Simulation summary

compound  space group  case  method  remark  result  expt.
hexagonal Pd2Ge  -  -  PET-OMATPES (a learned potential that was trained on r2SCAN), at its own relaxed structure and not DFT's  -  average volume per atom 15.1 A^3/atom  -
xenotime yttrium(III) phosphate  I41/amd, No. 141  -  r2SCAN+rVV10  without LO-TO splitting  top zone-centre optical mode 1062 cm-1  highest zone-centre phonon 1058 cm⁻¹ (Raman)
tetrapotassium hexaniobate (K4Nb6O17)  Pna21, No. 33  -  r2SCANh  -  calculated min. direct gap 4.17 eV  band gap 3.4 eV (layered structure)
ScSI  Pmmn  -  B3LYP  it relaxed far from the starting structure  a-axis lattice constant 3.983 Å; unit-cell edge length b 5.116 Å; cell length c 14.363 Å  -
dimanganese silicate (Mn2SiO4)  Pnma, No. 62  -  vdW-DF-cx  -  average volume per atom 11.4 A^3/atom  volume 11.61 Å³/atom (diffraction)
NaVSi2O6  C2/c  -  r²SCAN  -  cohesive energy (Ec) 6.04 eV per atom  -
chalcopyrite-type zinc germanium diphosphide  -  single point on the r2SCAN geometry  HSE  -  calculated VBM–CBM gap 1.89 eV  band gap 2.2 eV (chalcopyrite, 298 K)
barium bismuth indium sulfide Ba2BiInS5  Cmc21, No. 36  -  vdW-DF3-opt2  -  average volume per atom 27.0 A^3/atom  volume 27.36 Å³/atom (293 K, diffraction)
orthorhombic stannous sulfide  Pnma, No. 62  -  HSEsol  -  calculated min. direct gap 1.32 eV  smallest direct gap 1.3 eV (alpha-SnS, orthorhombic Pnma, single crystal, 300 K, spectroscopic ellipsometry)
Be4Si2O7(OH)2  Cmc21  -  rVV10  -  formation energy from the elements -2.60 eV per atom  -
scheelite-type strontium molybdate(VI)  I41/a, No. 88  -  GGA-PBE  -  average volume per atom 15.2 A^3/atom  volume 14.64 Å³/atom (298 K, diffraction)
body-centered cubic wolfram  -  -  rVV10  -  longitudinal sound speed cl 5.20 km s⁻¹; transverse speed of sound 2.85 km s⁻¹; Debye temp. 372 K  longitudinal speed of sound 5200 m/s (typical value), transverse speed of sound 2870 m/s, or 2.87 km/s (bcc), Debye temperature 310 K (approximate value)